With HSE06, we obtain for In$_2$Mg$_6$La (P4/mmm, no. 123) (remark: without LO-TO splitting) a highest Γ-point phonon frequency of 255 cm^-1.

Calculations on KIrS2 (P-3m1) with PBEsol (remark: without LO-TO splitting) yield a highest Γ-point phonon frequency of 345 cm^-1.

With AM05, we obtain for NaO (P6$_3$/mmc, no. 194) (remark: without LO-TO splitting) a highest Γ-point phonon frequency of 796 cm^-1. As measured, NaO (P-62m) has a highest zone-centre phonon of 794 cm⁻¹ (powder, Raman).

Calculations on ordered In$_{0.5}$Al$_{0.5}$Se (Pnma, no. 62) with PBEsol (remark: without LO-TO splitting) yield a highest Γ-point phonon frequency of 447 cm^-1.

With PET-OMat-S (machine-learned potential), we obtain for Ag$_2$PdLiZr$_8$ (I4/mmm, no. 139) (sheared by +1.5% between the [100] and [001] axes) (remark: without LO-TO splitting) a highest Γ-point phonon frequency of 382 cm^-1.

With r²SCAN, we obtain for Pt4S7Te (R3m) (on the lattice of Mo4S7Te) (remark: without LO-TO splitting) a highest Γ-point phonon frequency of 367 cm^-1.

Calculations on CdSnO3 (R3c) with PET-OMAD-S (machine-learned potential) (remark: without LO-TO splitting) yield a highest Γ-point phonon frequency of 673 cm^-1.

Calculations on chalcopyrite SnZnN$_2$ ((001) in-plane biaxial strain of -1%) with HSE06 (remark: without LO-TO splitting) yield a highest Γ-point phonon frequency of 695 cm^-1.

With PBEsol, we obtain for TiCaF$_6$ (Fm$\bar{3}$m, no. 225) (remark: without LO-TO splitting) a highest Γ-point phonon frequency of 643 cm^-1.

Calculations on SnGeSi$_4$ (Imm2, no. 44) with PBEsol (remark: without LO-TO splitting) yield a highest Γ-point phonon frequency of 458 cm^-1.

With HSE06, we obtain for GaIr$_2$Ti (Fm$\bar{3}$m, no. 225) (in the unit cell of MnIr$_2$Ga) (remark: without LO-TO splitting) a highest Γ-point phonon frequency of 265 cm^-1.

With HSEsol, we obtain for SnIn$_2$Rh$_2$ (P$\bar{3}$m1, no. 164) ((0001) in-plane biaxial strain of +3%) (remark: without LO-TO splitting) a highest Γ-point phonon frequency of 213 cm^-1.

Calculations on YIn$_2$Sc$_3$N$_6$ (Amm2, no. 38) with PBEsol (remark: without LO-TO splitting) yield a highest Γ-point phonon frequency of 572 cm^-1.

Calculations on Ge$_7$C (Amm2, no. 38) (+1.6% (001) biaxial strain, out-of-plane dimension fixed) with r²SCAN (remark: without LO-TO splitting) yield a highest Γ-point phonon frequency of 513 cm^-1.

With PBEsol, we obtain for GaCuNb$_4$ (I422, no. 97) (remark: without LO-TO splitting) a highest Γ-point phonon frequency of 289 cm^-1.

Calculations on Ga2Al3N5 (I4/mmm) (+1.2% shear strain between [110] and [001]) with PBEsol (remark: without LO-TO splitting) yield a highest Γ-point phonon frequency of 763 cm^-1.

Calculations on Cd$_2$Sn$_2$As$_2$BiSb (C2, no. 5) (+1.2% uniaxial strain parallel to [100]) with PBEsol (remark: without LO-TO splitting) yield a highest Γ-point phonon frequency of 199 cm^-1.

Calculations on Ru$_3$V$_2$Zr (P4/mmm, no. 123) with PBEsol (remark: without LO-TO splitting) yield a highest Γ-point phonon frequency of 298 cm^-1.

Calculations on ordered Eu$_5$Mg$_{0.5}$Cd$_{0.5}$ (I4/mmm, no. 139) with r²SCAN (remark: without LO-TO splitting) yield a highest Γ-point phonon frequency of 179 cm^-1.

With PET-OMAD-S (machine-learned potential), we obtain for Cu$_7$Si (Fm$\bar{3}$m, no. 225) (remark: without LO-TO splitting) a highest Γ-point phonon frequency of 276 cm^-1.

With PBEsol, we obtain for Sr$_8$BaAs$_6$ (R$\bar{3}$, no. 148) (remark: without LO-TO splitting) a highest Γ-point phonon frequency of 159 cm^-1.

With r²SCAN, we obtain for PdLaAs$_2$ (R$\bar{3}$m, no. 166) (remark: doubtful: it relaxed to a cell whose proportions differ from the given one's by over 8%; without LO-TO splitting) a highest Γ-point phonon frequency of 174 cm^-1.

With PBEsol, we obtain for In6NP4As (R3) (+2% biaxial strain in the (0001) plane) (remark: without LO-TO splitting) a highest Γ-point phonon frequency of 435 cm^-1.

With HSE06, we obtain for MnSiO$_3$ (R$\bar{3}$, no. 148) (in the unit cell of MnGeO$_3$) (remark: without LO-TO splitting) a highest Γ-point phonon frequency of 737 cm^-1.